DFT results

As measured, PbSe0.5Te0.5 (alloy, Fm-3m) has a band gap of 0.3 eV (300 K, optical gap). At the LDA level, ordered PbSe0.5Te0.5 [P3m1, No. 156] shows a calculated band gap of 0.83 eV. At the revPBE level, TiSi3O8 [R3m, No. 160] shows a volume of 19.3 A^3/atom. According to PBEsol, CoHfSi2 [Pmmm, No. 47] has a mean density of states in a window of roughly ±0.2 eV centred on E_F of 0.558 states/eV per atom and a Fermi-surface average of v_F of 4.245 10⁵ m/s. According to PET-OMat-S (machine-learned potential), cubic Laves phase Co2Nb (+3% (001) biaxial strain) has a strain-induced change in total energy of 21.93 meV atom⁻¹ and a mean in-plane stress σ_∥ (positive = tensile) of 8.774 GPa. At the PET-OMat-S+D3(BJ) (machine-learned potential) level, CdSiMoO6 [P312, No. 149] (+3.6% [1-100] uniaxial strain) shows a strain-induced change in total energy of 9.196 meV atom⁻¹ and a uniaxial tensile stress (negative in compression) of 7.154 GPa. At the MACE-MPA-0 (machine-learned potential) level, Ti2PbSrO6 [P4/mmm, No. 123] shows a volume of 12.4 A^3/atom. At the PBE level, ordered NbAs0.5P0.5 [Imm2, No. 44] (remark: without LO-TO splitting) shows a highest phonon wavenumber at q = 0 (without LO–TO splitting) of 366 cm⁻¹. At the PBE level, AgYO2 [P6_3/mmc, No. 194] (+3.6% (0001) biaxial strain) shows a lowest Γ-point phonon frequency excluding acoustic modes (imaginary reported as negative) of 31.27 cm⁻¹, an average high-frequency dielectric constant of 4.835, a directionally averaged long-wavelength refractive index of 2.199 and an extraordinary minus ordinary refractive index of -0.059. According to PBE, Sb7GaP4As4 [Pmm2, No. 25] has a D_calc of 5.662 g/cm^3, an average nearest-neighbor distance of 2.635 Å, an a of 7.932 Å, a cell length b of 11.35 Å, a lattice constant c of 4.385 Å and an average of the 4 shortest interatomic distances from the Sb site of 2.788 Å. At the r²SCAN level, V2MnCdO6 [Pc, No. 7] shows a maximum spin magnetic moment on a single atom of 4.500 Bohr magnetons. According to PBEsol, CdRbBr3 [P6_3/mmc, No. 194] has a relative total energy (Pm-3m phase taken as zero) of -26.65 meV atom⁻¹. According to rev-vdW-DF2, Sn3MoSe4Te4 [P3m1] has a mean density of states in a window of roughly ±0.4 eV centred on E_F of 0.511 states/eV per atom. At the PBE level, ordered PTa0.5Nb0.5O4 [Pm, No. 6] shows a volume of 14.2 A^3/atom. According to PBE, a 2D sheet of ordered Zn0.5Cd0.5PS3 has a calculated direct band gap of 2.416 eV. At the PBE level, Sn2Ag3Co3 [Pmm2, No. 25] ((100)-plane biaxial strain: +2%, cell clamped out of plane) (remark: doubtful: the k-mesh, or the interpolation on it, may be too coarse) shows a magnetic moment per atom of 0.60 μB/atom. At the MACE-MPA-0 (machine-learned potential) level, SnPbSr2O6 [P4/mmm, No. 123] shows a formation enthalpy of -2.04 eV per atom. At the HSE06@PBE level, a 2D sheet of ordered Hf0.5Zr0.5S2 shows a calculated band gap of 2.20 eV. According to PET-OMat-S+D3(BJ) (machine-learned potential), GaAlP2 [P3m1] (-1% uniaxial strain along [11-20]) has a strain-induced change in total energy of 0.865 meV atom⁻¹ and a uniaxial tensile stress (negative in compression) of -1.351 GPa. When Ag (Fm-3m) is measured, the shear modulus is 28 GPa (single crystal), the Young's modulus is 82.7 GPa (isotropic), the C11 is 124 GPa (single crystal, 300 K) and the C12 is 89.7 GPa (fcc, single crystal, 298 K). At the PBE level, face-centered cubic Ag shows a mean density of states in a window of roughly ±0.2 eV centred on E_F of 0.275 states/eV per atom, a Fermi-surface average of v_F of 13.92 10⁵ m/s, a VRH shear modulus G of 27.20 GPa, a Young's modulus E in the Hill approximation of 74.24 GPa, a C11 of 110.8 GPa and a C12 of 81.55 GPa. At the PBE level, a 2D sheet of ordered Cd0.5Zn0.5Br2 (remark: doubtful) shows a directionally averaged hole effective mass (harmonic mean) of 0.972 mₑ. At the WC level, a 2D sheet of ZrSSe (under an in-plane biaxial strain of -0.8%) shows a directionally averaged hole effective mass (harmonic mean) of 0.188 mₑ, a strain-induced change in total energy of 1.749 meV atom⁻¹ and a mean in-plane stress (σ_xx + σ_yy)/2 (negative in compression) of -0.735 N/m. At the SCAN level, a 2D sheet of ordered Sn0.5Ge0.5HfO3 (remark: doubtful) shows an ionization energy of 6.24 eV. According to MACE-MPA-0 (machine-learned potential), half-Heusler PtScSb has a B_0 of 114 GPa. According to RPBE+U, TiNiNa2O4 [P2/m, No. 10] ((100)-plane biaxial strain: +1.5%, cell clamped out of plane) has a magnetic moment per atom of 0.25 μB/atom. According to PBE+U, EuCo2NiSn2 [P-62m] has an a of 9.370 Å and a lattice constant c of 4.311 Å. According to r²SCAN, CSi3 [P3m1, No. 156] has a polycrystalline shear wave velocity of 5.250 km s⁻¹ and a Debye temperature from elastic wave velocities of 707.5 K. Experiment gives TiO2 (I41/amd) a band gap of 3.2 eV (anatase). At the PBEsol level, anatase TiO2 [I41/amd] shows a calculated band gap of 2.11 eV. Measurements on AlP (F-43m) find a static permittivity of 9.8 (300 K). According to PBE, zincblende AlP has a static dielectric constant κ of 10.4. According to PBE, Mn5Nb5Si6 [P31m, No. 157] (under an applied pressure of 2 GPa) has a magnetic moment per atom of 0.55 μB/atom. At the rev-vdW-DF2 level, ordered WSe1.5Te0.5 [P3m1, No. 156] shows an electron band mass of 0.48 mₑ. At the PBEsol level, ordered CoNiGe0.5Si1.5 [Pm, No. 6] shows a mean density of states in a window of roughly ±0.2 eV centred on E_F of 0.335 states/eV per atom. At the vdW-DF level, TiMgO3 [P4mm, No. 99] (remark: doubtful) shows a directionally averaged hole effective mass (harmonic mean) of 1.422 mₑ.